Calculated properties

hybrid DFT (HSE06) gives YCu₄Ga₂ in I4/mmm (remark: doubtful: it includes the strain energy of another functional's geometry) an E_f of -0.32 eV/atom.
DFT-PBEsol gives ordered Hf₀.₅Zr₀.₅TiN in Pm a bulk modulus K of 201 GPa.
HISS predicts that SrAg₂GaSn in I4mm (in the SrAg₂GaGe lattice) has a mean density of states in a window of roughly ±0.2 eV centred on E_F of 0.317 states/eV per atom.
r2SCAN+D3(BJ)-ATM gives CsPdBr₃ in C2/m (+4.5% biaxial strain in (100), no Poisson relaxation) (remark: without LO-TO splitting) a highest phonon wavenumber at q = 0 (without LO–TO splitting) of 255 cm-1.
hybrid DFT (HSE06) gives ScCdNi₄ in F4̄3m (uniaxial [001] strain of +1%) a mean atomic volume of 13.3 Å3/atom.
hybrid DFT (HSE06) predicts that tin disulfide in Fd3̄m (uniaxial [001] strain of -2.4%) (remark: without LO-TO splitting) has a highest phonon wavenumber at q = 0 (without LO–TO splitting) of 330 cm-1. As measured, unstrained SnS2 (P-3m1) has a highest zone-centre phonon of 339 cm⁻¹ (single crystal, room-temperature far-infrared reflectivity).
rVV10 predicts that AgAuS2 in C2/m has a bulk modulus K of 39 GPa.
AM05 predicts that Ag₃NbS₄ in I4̄3m has a hole effective mass (harmonic mean over directions) of 0.984 m0.
hybrid DFT (HSE06) gives magnesium hexafluorotitanate in Fm3̄m a mean atomic volume of 14.2 Å3/atom.
HSE06+BSE predicts that PbSiO₄ in I4̄ has a lowest direct exciton binding energy of 1.572 eV and an energy of the first bright exciton of 2.471 eV.
DFT-PBEsol predicts that zinc metatitanate in Cmc2₁ (uniaxial [010] strain of +3%) has a ΔE vs. the undeformed cell of 4.419 meV/atom and an applied uniaxial stress (σ > 0 for tension) of 4.451 GPa.
HSEsol gives ordered Sn₀.₅Ge₀.₅ in P6₃mc (uniaxial [0001] strain of +1%) a mean density of states in a window of roughly ±0.2 eV centred on E_F of 0.008 states/eV per atom.
DFT-PBEsol gives FeCoSn₂Si₂ in C2 a transverse elastic wave velocity in the polycrystal of 3.278 km s⁻¹ and a Debye temperature (elastic) of 441.8 K.
DFT (r2SCAN) predicts that Ta₂CrIr in P4/mmm ((001)-plane biaxial strain: -2.4%) has a mean density of states in a window of roughly ±0.2 eV centred on E_F of 0.598 states/eV per atom, a mean Fermi velocity ⟨v_F⟩ of 3.783 10⁵ m/s, a ΔE vs. the undeformed cell of 13.05 meV/atom and a direction-averaged in-plane stress σ_ip (positive for tension) of -5.986 GPa.
WC predicts that Zr₂TiAu in P4₂/mmc has a mean density of states in a window of roughly ±0.2 eV centred on E_F of 1.112 states/eV per atom.
DFT (r2SCAN) gives MgAg₂Al₂ in C2/m (under 3 GPa pressure) a d_max from Ag to its first coordination shell of 3.004 Å and a (V − V_0)/V_0 of -3.370 %.
DFT-PBEsol predicts that ordered Mg₀.₅Cd₀.₅Ga₂O₄ in F4̄3m has a Hill-averaged Poisson ratio of 0.334, a longitudinal wave speed c_L in a polycrystal of 6.646 km s⁻¹, a transverse elastic wave velocity in the polycrystal of 3.320 km s⁻¹ and a Debye temperature (elastic) of 499.2 K.
DFT-PBEsol predicts that In4PNSb2 in Amm2 has a lowest zone-center optical phonon frequency (negative if imaginary) of 30.02 cm-1.
hybrid DFT (HSE06) gives Ga₂PN in P4/mmm ((001)-plane biaxial strain: -1.2%) a mean atomic volume of 13.0 Å3/atom.
DFT-PBEsol gives Na4OBrI in I4mm a Voigt–Reuss–Hill shear modulus of 12.85 GPa, a VRH-averaged elastic modulus E of 32.75 GPa, a second-order elastic constant C11 of 49.49 GPa, a second-order elastic constant C12 of 13.31 GPa and a second-order elastic constant C13 of 12.94 GPa.
DFT-PBEsol predicts that D022 TaNi₃ in I4/mmm ((100)-plane biaxial strain: +2.4%) has a mean atomic volume of 12.1 Å3/atom. When unstrained TaNi3 (I4/mmm) is measured, the volume is 12.26 Å³/atom (diffraction).
WC predicts that Ir₄RhAl₅ in P4/m has a mean density of states in a window of roughly ±0.2 eV centred on E_F of 0.292 states/eV per atom.
DFT-PBEsol predicts that SnGeSi₄ in P3m1 (uniaxial [0001] strain of +0.8%) has a lowest zone-center optical phonon frequency (negative if imaginary) of 39.00 cm-1.
EAM (force field) gives W₂MoAl in P4₂/mmc a mean atomic volume of 16.7 Å3/atom.